When Hf₂Ag (I4/mmm, tetragonal) is calculated with r²SCAN, the density ρ is 12.58 g/cm³, the decomposition energy ΔEd (compound minus competing phases) is -32 meV atom⁻¹, the cohesive energy per atom is 5.30 eV atom⁻¹ and the DOS at EF is 0.37 per eV per atom. When CsLuS2 (R-3m) is calculated with HSE, the calculated minimum direct energy gap is 3.78 eV. We ran GGA-PBE on Y₂Co₁₇ (R3̄m, rhombohedral) and found that its net spin moment is 1.35 μB/atom. In the lab, it shows a saturation moment per atom of 1.42 μB (Th2Zn17 type). We ran r²SCAN on Cs₂AlF₅ (P4/mmm, tetragonal) and found that its enthalpy of formation is -3.43 eV atom⁻¹. We ran PBEsol+DMFT at 600 K, paramagnetic on NiSb2O6 (P42/mnm) and found that its largest DMFT instantaneous local moment m_inst along the spin quantisation axis is 1.91 Bohr magnetons, its largest dynamically screened local magnetic moment along a single axis in the paramagnetic phase (DMFT) is 1.9 Bohr magnetons and its DMFT band gap in the paramagnetic phase is 2.2 eV. In experiments on NiSb2O6 (tetragonal trirutile, P42/mnm), the band gap is 3.2 eV (powder, nanostructure, UV-vis absorption). We ran r2SCAN+rVV10 on VO(PO4) (P4/n) and found that its V/N is 11.3 Å³ per atom. Experimentally, VO(PO4) (Pnma) has a volume of 11.87 Å³/atom (diffraction). When SrNi₃O₆ (R3̄c, rhombohedral) is calculated with r2SCAN+U, the V/N is 12.5 Å³ per atom. We ran r²SCAN on TlNiO₃ (R3, rhombohedral) and found that its net spin moment is 0.00 μB/atom. We ran HSE on LiCaAlAs₂ (P3m1, trigonal) and found that its calculated VBM–CBM gap is 1.14 eV. When SrAl2Se4 (I422) is calculated with HSEsol, the calculated VBM–CBM gap is 3.99 eV. We ran r2SCAN+rVV10 on Ac₃SnS₃ (C2, monoclinic) and found that its enthalpy of formation is -2.04 eV atom⁻¹. We ran HSE on CuSCN (P6₃mc, hexagonal) and found that its calculated minimum direct energy gap is 3.63 eV. As measured, CuSCN (rhombohedral beta-CuSCN, R3m) has a smallest direct gap of 3.84 eV (film, UV-vis absorption). We ran r²SCAN on UFeNi (Imma) and found that its density ρ is 13.39 g/cm³, its decomposition energy ΔEd (compound minus competing phases) is 126 meV atom⁻¹, its cohesive energy per atom is 5.00 eV atom⁻¹ and its DOS at EF is 1.27 per eV per atom. When Ta₄FeGe (P4/mcc, tetragonal) is calculated with r²SCAN, the density ρ is 14.45 g/cm³, the decomposition energy ΔEd (compound minus competing phases) is 44 meV atom⁻¹, the cohesive energy per atom is 6.93 eV atom⁻¹ and the DOS at EF is 0.57 per eV per atom. We ran GGA-PBE on Sc2H (P-6m2) and found that its V/N is 17.1 Å³ per atom. We ran r²SCAN on K3CuF5 (C2/c) and found that its maximum local magnetic moment is 0.73 Bohr magnetons, its saturation magnetization is 0.00 T and its energy advantage of parallel spin alignment over the best alternative arrangement is -2 meV per magnetic atom.